Computed values

In experiments on Ca3Al2Si3O12 (Ia-3d), the bulk modulus is 169.1 GPa (grossular). BLYP gives grossular (Ca3Al2Si3O12) a bulk modulus of 147 GPa.

In the lab, Zn4Si2O7(OH)2·H2O (Imm2) shows a volume of 11.48 Å³/atom (diffraction). HSE gives hemimorphite (Zn4Si2O7(OH)2·H2O) a volume of 11.7 Å³/atom.